Computed values

formula  space group  case  theory  remark  result  experiment
Ti$_{3}$S$_{5}$Se  -  neutral V$_\text{Ti}$ defect (next to 5 S and 1 Se) in a sheet, 27-atom cell, from the pure elements  PET-OMat-S (machine-learned potential)  -  formation energy 5.7 eV  -
gamma-gallium monoselenide  R3m  -  PBE0@PBE  -  calculated band gap 2.3 eV  band gap = 2.0 eV
Li$_{2}$MnFeV$_{2}$O$_{8}$  C2/m  -  MACE-MPA-0 (machine-learned potential)  -  shear modulus (Hill average) 38.09 GPa; Young's modulus (Hill average) 100.1 GPa; highest zone-centre vibration of the computed cell 839.0 cm⁻¹; energy of mixing from LiMnVO4 and LiFeVO4 in the Cmcm structure 0.746 meV/atom; Poisson's ratio (Hill average) 0.314; longitudinal speed of sound in a polycrystal 6.310 km/s  -
beta-manganese(IV) oxide  P4$_{2}$/mnm  neutral V$_\text{O}$ defect, 24-atom cell, Mn-rich  DFT (PBEsol)  -  formation energy 0.4 eV  -
Pt  Fm-3m  neutral N interstitial, 27-atom cell, from the pure elements  r2SCAN meta-GGA  -  formation energy 2.3 eV  -
HfZrGe$_{2}$O$_{8}$  C2  neutral V$_\text{Ge}$ defect (site 2 of 2), 24-atom cell  r2SCAN meta-GGA  -  mean outward shift of the defect site's first shell of neighbours 0.119 Å; largest shift of a host atom 0.128 Å  -
ordered Si$_{0.5}$Ge$_{0.5}$O$_{2}$(100) surface  Cmmm  9.2 Å film  revPBE  -  ionization potential 7.6 eV  -
W3Se4S2  -  sheet  r2SCAN meta-GGA  -  electron affinity 3.8 eV  -
ordered Hf$_{0.75}$Zr$_{0.25}$S$_{2}$  P-3m1  -  GLLB-SC  -  calculated band gap 1.7 eV  -
Sn3SiGe4  P3m1  -  DFT-LDA  -  density of states within about 0.4 eV of the Fermi level 0.170 states/eV per atom  -
K$_{2}$Au$_{2}$GeSe$_{4}$(010) surface  Fddd  14.0 Å film  DFT (PBE)  -  ionization potential 5.2 eV  -
Ga$_{3}$AsPN  P2$_{1}$  -  PET-OMat-S (machine-learned potential)  -  formation energy -0.3 eV per atom  -
tungsten hemiboride (W$_{2}$B)  I4/mcm  neutral H$_\text{i}$ defect, 24-atom cell  DFT (PBEsol)  -  largest shift of a host atom 0.049 Å  -
nickelous oxide (NiO)  Fm-3m  (001) face, 12.6 Å film  DFT (PBE)  not the ground state  calculated band gap 0.0 eV  bulk NiO (rocksalt, Fm-3m): band gap = 3.8 eV (reflectance)
elemental ruthenium (Ru)  -  neutral C$_\text{i}$ defect, 36-atom cell  DFT (PBEsol)  -  density of states within about 0.4 eV of the Fermi level 0.774 states/eV per atom  -
Ta$_{2}$VC$_{3}$  Immm  -  DFT (PBEsol)  -  lattice constant a 3.079 Å; lattice constant b 4.362 Å; lattice constant c 9.211 Å; density 12.05 g/cm³; mean distance to the nearest neighbour 2.154 Å; shortest distance between two atoms 2.142 Å  -